| Crystal | Symmetry | Case | Functional | Remark | Result | observed |
|---|---|---|---|---|---|---|
| Ga2N3Y | Immm | - | PBEsol | - | shear modulus (Hill average) 79.73 GPa; Young's modulus (Hill average) 209.8 GPa; Poisson's ratio (Hill average) 0.316; longitudinal speed of sound in a polycrystal 6.655 km/s; transverse speed of sound in a polycrystal 3.454 km/s | - |
| AsGa5NP3 | Imm2 | - | PET-OMat-S (machine-learned potential) | - | shear modulus (Hill average) 51.63 GPa; Young's modulus (Hill average) 128.0 GPa; Poisson's ratio (Hill average) 0.240; Vickers hardness (empirical estimate) 7.796 GPa; longitudinal speed of sound in a polycrystal 5.745 km/s; transverse speed of sound in a polycrystal 3.362 km/s | - |
| Hg2SSe | R-3m | - | PET-MAD-S 1.6 (machine-learned potential) | - | shear modulus (Hill average) 15.26 GPa; Young's modulus (Hill average) 42.46 GPa; elastic constant C11 89.29 GPa; elastic constant C12 55.40 GPa; elastic constant C13 50.30 GPa; elastic constant C33 96.39 GPa | - |
| Ca3P4SrZn2 | Amm2 | - | PET-MAD-S 1.6 (machine-learned potential) | - | shear modulus (Hill average) 16.62 GPa; Young's modulus (Hill average) 44.03 GPa; Poisson's ratio (Hill average) 0.324; longitudinal speed of sound in a polycrystal 4.724 km/s; transverse speed of sound in a polycrystal 2.408 km/s; elastic Debye temperature 268.5 K | - |
| wurtzite gallium nitride | P63mc | - | PBEsol | - | shear modulus (Hill average) 108.2 GPa; Young's modulus (Hill average) 272.6 GPa; elastic constant C11 346.4 GPa; elastic constant C12 127.7 GPa; elastic constant C13 92.01 GPa | shear modulus = 123 GPa (isotropic average of measured elastic constants), Young's modulus = 295 GPa (nanoindentation), C11 = 390 GPa (single crystal, 300 K), C12 = 145 GPa (wurtzite), C13 = 106 GPa (wurtzite, single crystal, bulk) |
| VHfSi2 | P21/m | - | PET-MAD-S 1.6 (machine-learned potential) | - | shear modulus (Hill average) 103.3 GPa; Young's modulus (Hill average) 254.9 GPa | - |
| Pt3Ni3GeSi2 | Pm | - | MACE-MPA-0 (machine-learned potential) | - | shear modulus (Hill average) 41.83 GPa; Young's modulus (Hill average) 116.4 GPa | - |
| As2InTi | P3m1 | - | PET-OMat-S (machine-learned potential) | - | shear modulus (Hill average) 7.90 GPa; Young's modulus (Hill average) 22.56 GPa; elastic constant C11 72.55 GPa; elastic constant C12 53.21 GPa; elastic constant C13 47.61 GPa; elastic constant C33 51.34 GPa | - |
| Mg2SnGeO6 | R3 | - | SevenNet-0 (machine-learned potential) | - | shear modulus (Hill average) 71.62 GPa; Young's modulus (Hill average) 185.2 GPa; elastic constant C11 285.5 GPa; elastic constant C12 125.2 GPa; elastic constant C13 80.74 GPa; elastic constant C33 220.2 GPa | - |
| GeSi4 | C2/m | - | r²SCAN+SOC | - | shear modulus (Hill average) 66.53 GPa; Young's modulus (Hill average) 160.8 GPa; Poisson's ratio (Hill average) 0.209; Vickers hardness (empirical estimate) 10.05 GPa; longitudinal speed of sound in a polycrystal 7.789 km/s | Si0.8Ge0.2 (alloy, Fd-3m): Young's modulus = 141 GPa (polycrystal, n-type, ball milled, spark plasma sintered, nanoindentation), Poisson's ratio = 0.235 (polycrystal, n-type, ball milled and hot pressed), nanoindentation hardness = 13.7 GPa (polycrystal, n-type, ball milled, spark plasma sintered) |
| GaN3ScY | Cm | - | PET-OMAD-S (machine-learned potential) | - | shear modulus (Hill average) 86.41 GPa; Young's modulus (Hill average) 221.3 GPa | - |
| CdGa4O8Zn | F-43m | - | GFN1-xTB (tight binding) | - | shear modulus (Hill average) 30.34 GPa; Young's modulus (Hill average) 81.53 GPa; elastic constant C11 111.7 GPa; elastic constant C12 74.53 GPa; elastic constant C44 42.12 GPa; Poisson's ratio (Hill average) 0.344 | - |
| Ag2Al2Cu | R3m | - | EAM (force field) | - | shear modulus (Hill average) 33.68 GPa; Young's modulus (Hill average) 91.26 GPa; elastic constant C11 163.0 GPa; elastic constant C12 85.46 GPa; elastic constant C13 73.73 GPa; elastic constant C33 154.3 GPa | - |
| GaInN2 | R-3m | - | PET-MAD-S 1.6 (machine-learned potential) | - | shear modulus (Hill average) 93.02 GPa; Young's modulus (Hill average) 243.6 GPa; elastic constant C11 364.0 GPa; elastic constant C12 174.5 GPa; elastic constant C13 99.86 GPa; elastic constant C33 440.0 GPa | - |
| aluminum | Fm-3m | - | PET-OMat-S (machine-learned potential) | - | shear modulus (Hill average) 26.71 GPa; Young's modulus (Hill average) 71.72 GPa; Poisson's ratio (Hill average) 0.343; longitudinal speed of sound in a polycrystal 6.397 km/s; transverse speed of sound in a polycrystal 3.129 km/s; elastic Debye temperature 411.6 K | shear modulus = 25 GPa, Young's modulus = 70 GPa (fcc), Poisson's ratio = 0.347 (300 K), longitudinal speed of sound = 6350 m/s (ultrasonic), transverse speed of sound = 3.04 km/s (approximate), Debye temperature = 426 K (calorimetric) |
| Cd2MgTe4Zn | Cm | - | MACE-MPA-0+D3(BJ) (machine-learned potential) | - | shear modulus (Hill average) 12.50 GPa; Young's modulus (Hill average) 34.13 GPa; Poisson's ratio (Hill average) 0.365; longitudinal speed of sound in a polycrystal 3.366 km/s; transverse speed of sound in a polycrystal 1.550 km/s; elastic Debye temperature 162.2 K | - |
| yttrium diboride | P6/mmm | in the unit cell of ScB2 | PET-OMAD-S (machine-learned potential) | - | shear modulus (Hill average) 192.1 GPa; Young's modulus (Hill average) 466.5 GPa; elastic constant C11 472.2 GPa; elastic constant C12 100.7 GPa; elastic constant C13 215.1 GPa; elastic constant C33 457.2 GPa | - |
| WMoTe4 | P-6m2 | - | PBE+D3(BJ) | - | shear modulus (Hill average) 40.77 GPa; Young's modulus (Hill average) 95.52 GPa; elastic constant C11 138.8 GPa; elastic constant C12 26.91 GPa; elastic constant C13 15.39 GPa | - |
| yttrium orthoaluminate | R32 | - | PBEsol | - | shear modulus (Hill average) 78.44 GPa; Young's modulus (Hill average) 205.8 GPa; elastic constant C11 323.7 GPa; elastic constant C12 154.6 GPa; elastic constant C13 122.7 GPa | - |
| V2InO4 | Fd-3m | - | SevenNet-l3i5 (machine-learned potential) | not the ground state | shear modulus (Hill average) 22.30 GPa; Young's modulus (Hill average) 63.66 GPa; elastic constant C11 163.6 GPa; elastic constant C12 136.8 GPa; elastic constant C44 31.39 GPa; Poisson's ratio (Hill average) 0.427 | - |
| SrInSn | P63/mmc | - | PBEsol | - | shear modulus (Hill average) 22.95 GPa; Young's modulus (Hill average) 57.14 GPa; elastic constant C11 76.63 GPa; elastic constant C12 34.45 GPa; elastic constant C13 23.37 GPa; elastic constant C33 41.61 GPa | - |
| 2H-tungsten ditelluride | - | - | rev-vdW-DF2 | - | shear modulus (Hill average) 33.22 GPa; Young's modulus (Hill average) 78.24 GPa; elastic constant C11 133.9 GPa; elastic constant C12 25.87 GPa; elastic constant C13 11.72 GPa | WTe2 (Pmn21): Young's modulus = 149.1 GPa (monolayer) |
| HfNb6N7 | R-3m | - | PET-OMat-S (machine-learned potential) | - | shear modulus (Hill average) 94.59 GPa; Young's modulus (Hill average) 253.8 GPa; elastic constant C11 386.0 GPa; elastic constant C12 191.2 GPa; elastic constant C13 227.8 GPa; elastic constant C33 338.0 GPa | - |
| BaGeO6SrZr | F-43m | - | rigid-ion Morse (force field) | - | shear modulus (Hill average) 95.28 GPa; Young's modulus (Hill average) 244.3 GPa; elastic constant C11 288.4 GPa; elastic constant C12 135.8 GPa; elastic constant C44 110.5 GPa; Poisson's ratio (Hill average) 0.282 | - |
| Co2Fe3Ni7 | Amm2 | - | MEAM (force field) | - | shear modulus (Hill average) 90.72 GPa; Young's modulus (Hill average) 235.3 GPa | - |
| Ga4NPSb2 | R3m | - | PET-OMat-S (machine-learned potential) | - | shear modulus (Hill average) 11.42 GPa; Young's modulus (Hill average) 32.08 GPa; elastic constant C11 61.72 GPa; elastic constant C12 57.10 GPa; elastic constant C13 39.23 GPa; elastic constant C33 119.6 GPa | - |
| CMn8N | Fm-3m | - | MACE-MPA-0 (machine-learned potential) | - | shear modulus (Hill average) 100.6 GPa; Young's modulus (Hill average) 245.2 GPa; elastic constant C11 326.2 GPa; elastic constant C12 54.68 GPa; elastic constant C44 82.21 GPa; Poisson's ratio (Hill average) 0.218 | - |
| BInN4Sc2 | P2/m | - | PET-MAD-S 1.6 (machine-learned potential) | - | shear modulus (Hill average) 58.83 GPa; Young's modulus (Hill average) 149.2 GPa; Poisson's ratio (Hill average) 0.268; longitudinal speed of sound in a polycrystal 6.511 km/s; transverse speed of sound in a polycrystal 3.664 km/s; elastic Debye temperature 518.0 K | - |
| GaSSeTl | P4/mmm | - | PET-OMat-S (machine-learned potential) | - | shear modulus (Hill average) 13.07 GPa; Young's modulus (Hill average) 36.10 GPa; elastic constant C11 108.8 GPa; elastic constant C12 50.48 GPa; elastic constant C13 33.34 GPa; elastic constant C33 50.06 GPa | - |
| NiO3Sb | R3 | - | MACE-MPA-0 (machine-learned potential) | - | shear modulus (Hill average) 57.49 GPa; Young's modulus (Hill average) 152.9 GPa; Poisson's ratio (Hill average) 0.330; longitudinal speed of sound in a polycrystal 6.027 km/s; transverse speed of sound in a polycrystal 3.037 km/s; elastic Debye temperature 440.8 K | - |
| niobium iron antimonide half-Heusler | - | - | WC | - | shear modulus (Hill average) 85.76 GPa; Young's modulus (Hill average) 222.3 GPa; elastic constant C11 340.1 GPa; elastic constant C12 102.6 GPa; elastic constant C44 68.81 GPa | - |
| KLaS6Sn2 | P4/mmm | - | PET-OMat-S (machine-learned potential) | - | shear modulus (Hill average) 20.20 GPa; Young's modulus (Hill average) 53.73 GPa; elastic constant C11 74.39 GPa; elastic constant C12 50.59 GPa; elastic constant C13 30.28 GPa; elastic constant C33 102.8 GPa | - |